crystal & space group & system & theory & remark & result & measured \\
\hline
K$_4$ZnBiAs & No. 160 & +1% biaxial strain in the (10-10) plane & PET-OMAD-S (machine-learned potential) & without LO-TO splitting & highest phonon wavenumber at q = 0 (without LO–TO splitting) 298 1/cm & - \\
MgCdSSe & No. 156 & +1.2% uniaxial strain along [11-20] & PBEsol & - & conduction-band effective mass 0.16 m_0 & - \\
AlGa$_3$N$_2$Sb$_2$ & No. 8 & - & PBEsol & - & formation energy from the elements -0.1 eV atom⁻¹ & - \\
MoW$_2$Se$_9$ & No. 65 & - & r²SCAN & - & calculated E$_g$ 0.0 eV & - \\
cubic perovskite LaScO3 & Pm-3m & - & PBE & - & formation energy from the elements -3.3 eV atom⁻¹ & - \\
Pb3HfNb2O9 & Cmmm & +2.4% biaxial strain in the (001) plane, other dimensions held & SevenNet-0 (machine-learned potential) & - & strain energy 18.07 meV per atom; direction-averaged in-plane stress σ$_{ip}$ (positive for tension) 7.925 GPa & - \\
H$_2$MnO$_2$ & - & nanosheet & PBE+D2 & - & magnetization M 1.0 μB per atom & - \\
MnS & I-4m2 & - & PBE & - & mean atomic volume 21 A^3/atom & MnS (F-43m): volume = 21.95 Å³/atom (diffraction) \\